First-principles data

Compound & Symmetry & System & Theory & Remark & Result & observed \\
\hline
ordered GaTe$_{0.5}$S$_{0.5}$ & P-3m1 & -1.6% uniaxial strain along [1-100] & HSE06+D3 & - & mean atomic volume 26.1 Å3/atom & - \\
C$_{6}$H$_{2}$Cl$_{4}$ & P2$_{1}$/c & - & HSE06+D3(BJ) & - & calculated direct band gap 4.618 eV & - \\
ordered Al$_{0.625}$Ga$_{0.375}$N & C222 & - & r2SCAN & - & calculated direct band gap 2.953 eV & - \\
Sc$_{9}$Al$_{3}$O$_{2}$ & P-3m1 & - & WC & - & density of electronic states g(E) within roughly 0.4 eV on either side of the Fermi level 0.841 states/eV per atom & - \\
SrOsF$_{6}$ & R-3 & on the lattice of BaOsF6 & HISS & - & largest single-site spin moment (m$_{max}$) 1.279 μ_B & - \\
CaMg$_{2}$CdTe$_{3}$Se & Fmm2 & - & PBEsol & - & mean atomic volume 26.5 Å3/atom & - \\
CsCuF$_{6}$ & R-3 & - & r2SCAN & doubtful: two programs disagree under PBEsol & mean atomic volume 16.4 Å3/atom & - \\
BaSb5O8 & P4/m & - & r2SCAN & - & ΔH$_{f}$ -1.36 eV per atom & - \\
FeCl2F6 & R-3 & at 6 GPa & r2SCAN+D3(BJ) & - & density of electronic states g(E) within roughly 0.2 eV on either side of the Fermi level 0.549 states/eV per atom; spin polarisation of the electronic states near the Fermi level 99.97 %; largest single-site spin moment (m$_{max}$) 2.428 μ_B & - \\
Ta$_{2}$O$_{5}$ (tantala) & Cmmm & - & HSE06 & - & calculated direct band gap 4.288 eV & Ta2O5 (Amm2): band gap 4.0 eV (powder, diffuse reflectance) \\
MnGeO$_{2}$ & Cmc2$_{1}$ & - & rev-vdW-DF2 & - & calculated bandgap 0.44 eV & - \\
ordered In$_{0.875}$Al$_{0.125}$Sb & Amm2 & -2% uniaxial strain along [010] & r2SCAN0 & - & calculated bandgap 1.47 eV & - \\
MnB$_{2}$ (manganese diboride) & P6/mmm & on the lattice of NbB2 & MS-PBEl & - & density of electronic states g(E) within roughly 0.2 eV on either side of the Fermi level 0.473 states/eV per atom; average band velocity magnitude at E$_{F}$ 3.468 10⁵ m/s; spin polarisation of the electronic states near the Fermi level 53.56 %; largest single-site spin moment (m$_{max}$) 3.339 μ_B & unstrained MnB2 (P6/mmm): ordered moment 2.6 μB (powder, for Mn, neutron diffraction) \\
CuSn$_{3}$O$_{4}$ & P4mm & - & v2-sregTM & - & calculated bandgap 0.00 eV & - \\
Ti$_{2}$Cr$_{2}$C$_{3}$ & R-3m & on the lattice of Ti2Mo2C3 & r2SCAN & doubtful: the cells may be in different spin or electronic states, so their differences needn't come from the stated change & mean NN distance 2.071 Å; mean bond length between the Cr site and its 6 nearest neighbours 2.144 Å & - \\
ordered Ba$_{0.75}$Ca$_{0.25}$S & P4/mmm & on the lattice of Ba3CaSe4 & r2SCAN & - & bulk modulus B 28 GPa & - \\